Computed values

PBEsol gives an ultrathin sheet of Mo2SeS3 (+1.2% uniaxial strain along a shortest lattice vector) an energy difference ΔE with respect to the unstrained lattice of 1.489 meV per atom and a uniaxial stress (tension positive) of 1.465 N/m.
PBEsol predicts that NbW2Mo (space group C2/m, monoclinic) (C2/m order with 44% unlike pairs) has a mean density of states in a window of roughly ±0.4 eV centred on EF of 0.444 states/eV per atom and a configurational energy (P2/m ordering taken as zero) of 0.393 meV per atom.
PBEsol predicts that RuCoB2 (space group P21/m, monoclinic) has a mean Ru-site bond distance (CN = 7) of 2.224 Å.
GW (G₀W₀@PBEsol) predicts that TiSiO4 (space group Cmmm, orthorhombic) (+1% biaxial strain in the (001) plane) has a calculated smallest direct gap of 2.896 eV.
r2SCAN gives Hg2BrI (space group I4mm, tetragonal) (+1% biaxial strain in the (110) plane) a hole effective mass mh* harmonically averaged over directions of 1.052 m_e, an energy difference ΔE with respect to the unstrained lattice of 1.312 meV per atom and a half-trace of the in-plane stress tensor (compression negative) of 0.605 GPa.
PBE predicts that ZnGeN2 (space group R3m, rhombohedral) has a lowest zone-centre optic mode frequency (negative when imaginary) of 113.3 1/cm.
HSEsol predicts that Zn2PCl (space group P3m1) (-3.6% biaxial strain in the (0001) plane) has a calculated band gap Eg of 0.00 eV.
As measured, Ag2O3 (Fdd2) has a = 10.49, b = 12.869, c = 3.664 Å (diffraction, on the paper's own axes). As measured, unstrained Ag2O3 (Fdd2) has a density of 7.084 g/cm³. PBEsol predicts that Ag2O3 (space group Fdd2) (-1% uniaxial strain along [001]) has an a of 10.46 Å, a unit cell dimension b of 12.87 Å, a lattice constant c of 3.647 Å, a crystal density of 7.136 g/cm3, a nearest-neighbor distance averaged over all atoms of 1.978 Å and a minimum first-shell coordination distance d_min of Ag of 1.956 Å.
PET-MAD-S 1.6 (machine-learned potential) gives Sr2HfTiO6 (space group Fm-3m) (+0.8% biaxial strain in the (001) plane) a mean atomic volume of 13.0 Å^3/atom.
In experiments on HfO2 (amorphous), the band gap is 5.7 eV (electron energy loss spectroscopy). GW (G₀W₀@PBE) gives rutile HfO2 (space group P42/mnm) a calculated band gap Eg of 5.57 eV.
EAM (force field) predicts that TaW (space group Cmmm, orthorhombic) (+2% uniaxial strain along [010]) has an energy difference ΔE with respect to the unstrained lattice of 6.005 meV per atom and a uniaxial stress (+ tensile, − compressive) of 5.778 GPa.
SevenNet-0 (machine-learned potential) predicts that FeRhPdNi (space group Pmmm, orthorhombic) (remark: doubtful: it relaxed to a cell whose proportions differ from the given one's by over 8%) has a GH of 57.74 GPa, a Hill-averaged Young's modulus of 155.0 GPa, a Hill-averaged Poisson ratio of 0.342, a longitudinal acoustic velocity (polycrystalline average) of 4.888 km/s, a transverse acoustic velocity vT in polycrystalline form of 2.393 km/s and a θD^el of 337.5 K.
PBEsol predicts that CdSbInS4 (space group I-4, tetragonal) has a hole effective mass mh* harmonically averaged over directions of 0.649 m_e.
PBE predicts that Cs2GeCl6 (space group Fm-3m) has an electron band mass of 0.76 m_e.
MACE-MPA-0 (machine-learned potential) gives NbTiGe2Si2 (space group F222, orthorhombic) a GH of 116.8 GPa and a Hill-averaged Young's modulus of 285.6 GPa.
PET-MAD-S 1.6 (machine-learned potential) predicts that SnGe2C3 (space group Cc, monoclinic) (P1 order) has a mean atomic volume of 13.2 Å^3/atom.